Compound  Space group  Functional  Remark  Volume [Å³/atom]  experimental value
Li3La3Si4  Amm2  GGA-PBE  -  23.4  -
Bi2O3  R-3c  MACE-MPA-0 (machine-learned potential)  -  17.0  Bi2O3 (P-421c): volume = 16.91 Å³/atom (diffraction)
niobium pentoxide  C2/m, No. 12  DFT-LDA  doubtful: it relaxed to a cell whose proportions differ from the given one's by over 8%  16.0  Nb2O5 (C2/c): volume = 11.91 Å³/atom (diffraction)
CsBiF6  R-3  SevenNet-l3i5 (machine-learned potential)  -  20.6  volume = 18.78 Å³/atom (diffraction)
aluminum antimonide  F$\bar{4}$3m, No. 216  PBE+D4  -  29.1  volume = 28.86 Å³/atom (diffraction)
TiNb$_2$MnP$_2$  Pmn2$_1$, No. 31  MACE-MPA-0 (machine-learned potential)  -  14.1  -
Sb$_4$Se$_3$Te$_3$  P2/m, No. 10  r2SCAN+rVV10  -  30.1  -
LaCuOS  P4/nmm  GGA-PBE  -  17.1  volume = 17.00 Å³/atom (diffraction)
BaPbTi2O6  I4mm  GGA-PBEsol  -  12.7  -
LaTi2TaO8  I-4m2  r2SCAN meta-GGA  -  13.2  -
Ta$_2$Nb$_4$CN$_2$  C2, No. 5  PET-OMat-S (machine-learned potential)  -  13.9  -
Na3HF2  C2/m  GGA-PBE  -  13.3  -
Sn$_2$SSe$_2$Te  Pm, No. 6  rev-vdW-DF2  -  26.9  -
In3GaSeS3  Pm  PET-OMat-S+D3(BJ) (machine-learned potential)  -  25.7  -
ScAl3N4  P3m1  r2SCAN meta-GGA  -  11.4  -
bcc iron  Im$\bar{3}$m, No. 229  GGA-PBEsol  -  10.9  volume = 11.76 Å³/atom (298 K, diffraction)
anatase hafnium oxide  I4$_1$/amd, No. 141  GGA-PBEsol  -  13.8  HfO2 (P21/c): volume = 11.53 Å³/atom (diffraction)
half-Heusler ScNiSb  -  GGA-PBEsol  -  18.3  -
lithium fluoride  Fm$\bar{3}$m, No. 225  PET-OMat-S (machine-learned potential)  -  8.4  volume = 8.17 Å³/atom (diffraction)
MoTi$_3$S$_8$  Cmmm, No. 65  GGA-PBE  -  19.5  -
aluminum nitride  P$\bar{6}$m2, No. 187  r2SCAN+rVV10  -  11.9  AlN (P63mc): volume = 10.43 Å³/atom (diffraction)
Fe$_6$SSe$_5$  Pm, No. 6  rev-vdW-DF2  -  17.8  -
In6SSe4Te  Cm, No. 8  PBE+D3(BJ)  -  26.2  -
Ga$_5$P$_2$As$_2$Sb  Imm2, No. 44  GGA-PBEsol  -  22.7  -
Al$_4$Sb$_3$N  P$\bar{4}$3m, No. 215  GGA-PBEsol  -  23.2  -
2H-ScCuO$_2$  -  GGA-PBEsol  -  12.5  volume = 12.74 Å³/atom (290 K, diffraction)
BeIBr  Ima2, No. 46  r2SCAN+D3(BJ)  -  31.0  -
Ni$_2$Cu$_5$  C2/m, No. 12  r2SCAN meta-GGA  -  11.1  -
In$_2$Ga$_2$MgCdO$_8$  Pm, No. 6  GGA-PBEsol  -  12.3  -
RuNbO$_4$  Cmmm, No. 65  GGA-PBE  -  11.4  -
Cd$_3$SeTe$_2$  Imm2, No. 44  bond-order (force field)  -  31.7  -
Sc$_2$AlB$_5$N$_8$  Cm, No. 8  PET-OMat-S (machine-learned potential)  -  9.0  -